Hg2BeTe3 in P-3m1 by PBEsol+D3(BJ) => volume 23.2 Å³ per atom
CoPd₅ in R32, #155 by MS-PBEl => volume 14.3 Å³ per atom
B₂Al₃AsSb₄ in Cm, #8 by DFT-PBEsol => volume 23.2 Å³ per atom
chalcopyrite silver aluminum ditelluride, at a pressure of 4.5 GPa by hybrid DFT (HSE06) => volume 28.4 Å³ per atom [measured: AgAlTe2 (I-42d) at ambient pressure: volume 29.31 Å³/atom (diffraction)]
FeNi₆Zn in P4/mmm, #123 by DFT-PBEsol => volume 10.7 Å³ per atom
dilithium peroxide in P6₃/mmc, #194, starting prototype: wurtzite by MACE-MPA-0 (machine-learned potential) => volume 10.1 Å³ per atom
PtPdSe₃S in P1̄, #2, P1̄-type order, 42% pairs of dissimilar atoms by r²SCAN+D3(BJ) => volume 21.6 Å³ per atom
ordered Sn₀.₂₅Ge₀.₇₅O₂ in C2/m, #12, +1% [100] uniaxial strain by PET-OMAD-S+D3(BJ) (machine-learned potential) => volume 10.0 Å³ per atom
RbZnAuTe₂ in Cmme, #67, (010)-plane biaxial strain: -1.2% by CHGNet 0.3.0 (machine-learned potential) => volume 35.1 Å³ per atom
BaPbUCoO6 in I-4m2 by DFT-PBEsol => volume 13.1 Å³ per atom
CoIn₄ in Im3̄m, #229 by DFT (r2SCAN) => volume 23.0 Å³ per atom
ThCr2Si2-type BaRh₂As₂, -1% [001] uniaxial strain by PET-MAD-S 1.6 (machine-learned potential) => volume 21.4 Å³ per atom
LiNbIrAl in P4̄2m, #111, (100)-plane biaxial strain: -0.8% by HSEsol => volume 14.2 Å³ per atom
Mo4AlGeC2 in P-6m2 by mBEEF => volume 13.0 Å³ per atom
ordered In₀.₂₅Al₀.₅Ga₀.₂₅P₀.₇₅Sb₀.₂₅ in Ima2, #46 by PET-OMat-S (machine-learned potential) => volume 24.3 Å³ per atom
MnP-type palladium monosilicide, at a pressure of 3 GPa by PET-MAD-S 1.6 (machine-learned potential) => volume 14.4 Å³ per atom [measured: PdSi (Pnma) at ambient pressure: volume 14.65 Å³/atom (diffraction)]
YPd in Cmcm, #63 by DFT (r2SCAN) => volume 22.3 Å³ per atom
Ti2P2O9 in P21/c, +0.8% uniaxial strain along [010] by MACE-MPA-0 (machine-learned potential) => volume 16.3 Å³ per atom [measured: unstrained Ti2P2O9 (P-1): volume 14.88 Å³/atom (diffraction)]
WIrNi₄ in F4̄3m, #216, (001)-plane biaxial strain: -1% by MACE-MPA-0 (machine-learned potential) => volume 11.9 Å³ per atom
dibismuth tetroxide in C2/c, #15, (100)-plane biaxial strain: +3% by hybrid DFT (HSE06) => volume 15.5 Å³ per atom [measured: unstrained BiO2 (C2/c): volume 13.98 Å³/atom (diffraction)]
CdTiN₂ in I4₁/amd, #141 by PET-OMat-S (machine-learned potential) => volume 11.7 Å³ per atom
Sc2GeSe4 in Fd-3m by DFT (r2SCAN) => volume 25.9 Å³ per atom
V₅OsSi₂ in P4̄m2, #115 by DFT (r2SCAN) => volume 12.7 Å³ per atom
Sc₃PtAu₂ in P4/mmm, #123 by DFT (LDA) => volume 17.8 Å³ per atom